With r2SCAN+rVV10, we obtain for the (311) L12 Ni₃Si surface (6.3 Å thick) a computed band gap of 0.0 eV. As measured, bulk Ni3Si (Pm-3m) has a band gap of 0 eV (metallic, no gap).
With HSE06+D3, we obtain for In3GaTe4 [Cm] a computed band gap of 0.9 eV.
With hybrid DFT (HSE06), we obtain for NiCu₂Al [R3m] a computed band gap of 0.0 eV.
Calculations on TiV2Mn [Immm] with hybrid DFT (HSE06) yield a computed band gap of 0.0 eV.
With HSE06@PBE, we obtain for the (100) CdSeO₄ surface [Pmn2₁] (9.9 Å thick) a computed band gap of 4.0 eV.
Calculations on the (112̄0) HfNbInC surface [P3̄m1] (4.8 Å thick) with DFT (r2SCAN) yield a computed band gap of 0.0 eV.
With GW (G0W0 from PBEsol), we obtain for the (001) Ca₂MgO₃ surface [Immm] (9.8 Å thick) (remark: doubtful) a computed band gap of 3.8 eV.
Calculations on the (110) Na₅BrI₄ surface [I4/mmm] (12.7 Å thick) with DFT (LDA) yield a computed band gap of 3.5 eV.
Calculations on Zn₄Sn₃SiP₈ [C2] with hybrid DFT (HSE06) yield a computed band gap of 2.0 eV.
Calculations on Co₂NiRu₅Ge₂Si₆ [P1] with hybrid DFT (HSE06) (remark: doubtful) yield a computed band gap of 0.3 eV.
Calculations on Sc₃PdGe₃ [C2/m] with optPBE-vdW yield a computed band gap of 0.0 eV.
With hybrid DFT (HSE06), we obtain for BaPb3 [R-3m] a computed band gap of 0.0 eV. As measured, BaPb3 (R-3m) has a band gap of 0 eV (a metal, no gap).
With DFT-PBEsol, we obtain for the (101) Nb₅Se₄ surface [I4/m] (6.4 Å thick) a computed band gap of 0.0 eV. As measured, bulk Nb5Se4 (I4/m) has a band gap of 0 eV (a metal, no gap).
With DFT (r2SCAN), we obtain for Na₂LiMoO₃F₃ [R3] a computed band gap of 4.3 eV.
Calculations on the (101) MgY₃Ir₂ surface [P4/mmm] (9.9 Å thick) with HSE03 yield a computed band gap of 0.0 eV.
Calculations on SbP₅ [P2₁/m] with hybrid DFT (HSE06) yield a computed band gap of 0.0 eV.
With HSE12s, we obtain for the (10-10) surface of PdNiGe [P-62m] (21.5 Å film) a computed band gap of 0.0 eV.
Calculations on the (100) LaCu₂GaSn surface [P4/nmm] (4.4 Å thick) with hybrid DFT (HSE06) yield a computed band gap of 0.0 eV.
Calculations on La4YGa5 [P4/mmm] with TASK yield a computed band gap of 0.0 eV.
With HSEsol, we obtain for the (100) Cu₂SiS₃ surface [Cmc2₁] (5.4 Å thick) a computed band gap of 2.7 eV. In the lab, bulk Cu2SiS3 (phase not stated) shows a band gap of 2.56 eV.
With DFT (LDA), we obtain for the (11-20) surface of IrCo3Ni2 [P3m1] (6.4 Å film) a computed band gap of 0.0 eV.
With hybrid DFT (HSE06), we obtain for Co₄BC [Fdd2] a computed band gap of 0.0 eV.
Calculations on the (010) Na₂Cu₂CrTe₄ surface [C2/m] (4.0 Å thick) with DFT (r2SCAN) yield a computed band gap of 0.0 eV.
With r2SCAN+rVV10, we obtain for the (100) Ni₂GaGe₂ surface [Pmmn] (8.0 Å thick) a computed band gap of 0.0 eV.
With DFT-PBEsol, we obtain for fluorite-type BaF₂ a computed band gap of 6.8 eV. Experimentally, it has a band gap of 11.0 eV (cubic fluorite).
Calculations on the (10-11) surface of ZrCr6Ge6 [P6/mmm] (11.5 Å film) with DFT-PBEsol yield a computed band gap of 0.0 eV.
Calculations on Ag₃AuCu₂Ga₄ [Amm2] with r2SCAN+SOC yield a computed band gap of 0.0 eV.
With hybrid DFT (HSE06), we obtain for Hf₃ZrSe₄H₈ [R3m] a computed band gap of 1.1 eV.
With HSE12, we obtain for Ruddlesden-Popper Sr₂SnO₄ [I4/mmm] a computed band gap of 5.0 eV. Experiment gives Sr2SnO4 (Cmce) an optical gap of 4.6 eV (roughly, at an unstated temperature, by optical absorption).
With DFT-PBEsol, we obtain for AgCu2 [P3112] a computed band gap of 0.0 eV.
Calculations on MgHg₂ZnS₄ [R3m] with DFT-PBEsol yield a computed band gap of 0.5 eV.
Calculations on Ga4Al4TeSe3S4 [P3m1] with M06-SX yield a computed band gap of 2.3 eV.